Calculated properties

Zn5Al2S8 [I-4m2], element: S / r2SCAN, with a core hole / average S 2p3/2 core-electron binding energy (CEBE) in the core-hole approach 161.01 eV / range of S 2p3/2 core-level binding energies across sites 0.65 eV
Cu2SnSe2S [Cmc21] / DFT-PBEsol / average surface energy of the equilibrium crystal shape 0.293 J/m^2 / percentage area of the main crystallographic form in the equilibrium habit 38 % / Wulff shape flatness 1.34 / Wulff shape elongation 1.01 / Wulff shape sphericity Ψ 0.85 / E_form (5 nm NP) -0.212 eV/atom
Mg2WO5 [Cmcm], (010) facet / the study of adsorption in HSE06 (starting from r2SCAN's structures) / ΔE_H* (HSE06) -0.12 eV
Bi2SeS5 [Cmcm], (110) facet / r2SCAN+rVV10 / surface energy per unit area 0.16 J/m^2
Ag2CdSiTe2Se2 [C2] / DFT (r2SCAN) / formation energy -0.33 eV/atom
Sc2V3O8 [P-1] / r2SCAN+U / energy to create one oxygen vacancy on a crystal facet 4.78 eV
Cu6MgS6 [R-3m] / DFT (r2SCAN) / bulk modulus B 81 GPa
2H-LaBr2 / r2SCAN+rVV10 / formation energy -2.06 eV/atom
cubic pyrochlore Ca2Ta2O7, (211) facet / DFT (r2SCAN) / surface energy per unit area 1.95 J/m^2
alpha-Ga2O3 [R-3c] / DD-RSH-CAM with spin-orbit coupling / calculated DD-RSH-CAM direct–fundamental gap difference E_g,dir − E_g 0.21 eV
ZrTi3In2N2 [P3m1] / r2SCANh / formation energy -1.22 eV/atom
Sc5HfN4 [C2/m], H in an interstitial position / DFT-PBEsol / binding energy E_b of one inserted H atom 0.91 eV / ΔV on adding one H atom -0.7 Å³ / change in total cell magnetisation on addition of one hydrogen atom 0.00 μ_B
ZnFeCrO4 [Imma] / r2SCAN+rVV10 / formation energy -2.01 eV/atom
Cu2SiTe3 [Cc] / r2SCAN+rVV10 / ρ 5.82 g/cm3 / energy relative to competing phases 21 meV/atom / cohesive energy of the solid 3.52 eV/atom [experiment: Cu2SiTe3 (cubic): density = 5.47 g/cm³ (possibly tetragonal)]
epsilon-FeSi [P213] / hybrid DFT (HSE06) / calculated bandgap energy 0.00 eV [experiment: band gap = 0.06 eV (B20 cubic chiral, single crystal, electrical resistivity)]
kotulskite (PdTe) [P63/mmc], (10-10) facet / DFT (LDA) / work function Φ 4.98 eV